First-principles data

Formula	System	Method	Volume [Å³/atom]	expt.
AlTi4N3 MAX phase	under uniaxial strain of +1.5% in the [0001] direction	GFN1-xTB (tight binding)	10	unstrained AlTi4N3 (P63/mmc): volume = 11.33 Å³/atom (diffraction)